We ran r²SCAN+D3(BJ) on C$_6$H$_{12}$ in P2$_1$/c, no. 14 (P = 1 GPa) and found that its volume is 6.8 Å³ per atom. Experimentally, C6H12 (P21/c) at ambient pressure has a volume of 8.02 Å³/atom (110 K, diffraction).
We ran SevenNet-0 (machine-learned potential) on Ba2SnO2Se2 in P21/m and found that its volume is 25.9 Å³ per atom.
We ran vdW-DF3-opt1 on Y$_4$SeS$_2$ in R-3m, no. 166 and found that its volume is 23.5 Å³ per atom.
We ran DFT (r2SCAN) on KPtAu3C6N6 in P312 and found that its volume is 18.3 Å³ per atom.
When Cs$_2$H$_2$SSe in P-1, no. 2 (100% unlike-species pairs, P-1 ordering) is calculated with PET-OMAD-S (machine-learned potential), the volume is 30.8 Å³ per atom.
When C$_8$H$_4$N$_2$ in P2$_1$/c, no. 14 is calculated with HSE06+D3, the volume is 11.4 Å³ per atom. Measurements on C8H4N2 (P21/c) find a volume of 11.77 Å³/atom (293 K, diffraction).
We ran DFT (PBEsol) on HfCuGe in P6$_3$/mmc, no. 194 and found that its volume is 15.6 Å³ per atom.
When MgFeIrSn in F-43m, no. 216 is calculated with DFT (r2SCAN), the volume is 15.8 Å³ per atom.
When Lu$_4$SbSe$_3$ in I4/mmm, no. 139 is calculated with DFT (r2SCAN), the volume is 23.6 Å³ per atom.
When CdHgZn$_2$Te$_4$ in Pm, no. 6 (biaxial ε$_∥$ = -1.2%, (001) plane) is calculated with DFT (PBEsol), the volume is 30.7 Å³ per atom.
When Pb3HgS4 in P4/mmm is calculated with DFT (PBEsol), the volume is 24.4 Å³ per atom.
We ran rVV10 on CoMnO$_2$F$_2$ in Cmmm, no. 65 (remark: not the ground state) and found that its volume is 10.8 Å³ per atom.
We ran N12 on MoPO5 in C2/c, monoclinic (under 8 GPa) and found that its volume is 11.0 Å³ per atom. Experiment gives MoPO5 (Cc) at ambient pressure a volume of 12.23 Å³/atom (300 K, diffraction).
We ran r²SCAN+rVV10 on GeBi$_2$Te$_4$ in R-3m, no. 166 (biaxial ε$_∥$ = +1%, (10-10) plane) and found that its volume is 33.0 Å³ per atom. In experiments on unstrained GeBi2Te4 (R-3m), the volume is 29.61 Å³/atom (diffraction).
We ran DFT (PBEsol) on LuSe$_2$ in Pma2, no. 28 and found that its volume is 21.3 Å³ per atom.
We ran DFT (r2SCAN) on Sc6S2OSe6 in Imm2 and found that its volume is 31.1 Å³ per atom.